Simulation summary

fluorite CaF2, -2% biaxial strain in the (001) plane / GGA-PBEsol / volume per atom 13 A^3/atom; vs expt.: unstrained CaF2 (Fm-3m): volume 13.59 Å³/atom (298 K, diffraction)